Computed values

compound  space group  case  theory  remark  computed band gap [eV]  expt.
NbMo  Fd-3m  -  HSE06  -  0.00  -
MgAu6Zn5  Immm  (001) slab, 6.6-Å-thick slab  HSE06  -  0.00  -
AgIn  -  slab cut parallel to the (100) plane, approximately 13 Å thick, indexed in the ordered unit cell, with Sn on the outermost In sites  HSE12s  -  0.00  -
CrTiHfN3  P3m1  (11-20) slab, 9.2-Å-thick slab  HSE06  not the ground state  0.00  -
WCo8  I4/mmm  (001) slab, 5.2-Å-thick slab  r2SCAN  -  0.00  -
HfTaAu  P4/nmm  (100) surface, 10.3 Å film  optB86b-vdW  -  0.00  -
CoNiInSb  P21  -  WC  -  0.00  -
Eu2O2S  P-3m1  (10-11) slab, 8.9-Å-thick slab  PBEsol  -  0.00  -
Ta4IrCo  P4/mcc  (101) slab, 3.9-Å-thick slab  HSE06  -  0.00  -
WRuCu2Al6  Amm2  (010) slab, 8.5-Å-thick slab  HISS+SOC  -  0.00  -
V8Sn  -  slab cut parallel to the (101) plane, ~12 Å slab cut parallel to the {310} planes of the cubic parent structure  r2SCAN  -  0.00  -
CoNi2InSb  P-6m2  (11-20) surface, 6.2 Å film  HSE06  -  0.00  -
Li2O (lithium oxide)  P42/mnm  (001) slab, 12.2-Å-thick slab  PBEsol  -  3.10  bulk Li2O (Fm-3m): band gap = 8.0 eV
Sc2S2Se  Immm  -  HSE06  -  2.14  -
SrYO2I  I4mm  -  HSE06  -  4.22  -
Mg2CdHgTe3Se  P1  -  GLLB-SC  -  2.11  -
TiNbMo2N4  P-6m2  (11-20) slab, 4.3-Å-thick slab  r2SCAN  -  0.00  -
Hf3Zr2ScCoBi2  Ama2  -  HSE06  -  0.00  -
Ba2SrCaS4  Cmmm  -  GAM  -  2.54  -
Au2Cu  -  slab cut parallel to the (001) plane, t ≈ 11 Å, outermost Au atoms replaced with Pd  LDA  -  0.00  -
CaY3  -  slab cut parallel to the (0001) plane, t_film ≈ 11 Å, surface ∥ parent {0001}_hex, La replacing the outermost Ca  LDA+SOC  -  0.00  -
Pt6Ag5  C2/m  (100) slab, 14.7-Å-thick slab  r2SCAN  -  0.00  -
Ba4Pd4LiAg3Zn4  R3m  -  HSE06  -  0.00  -
La3RhIn4  Im-3m  -  HISS  -  0.00  -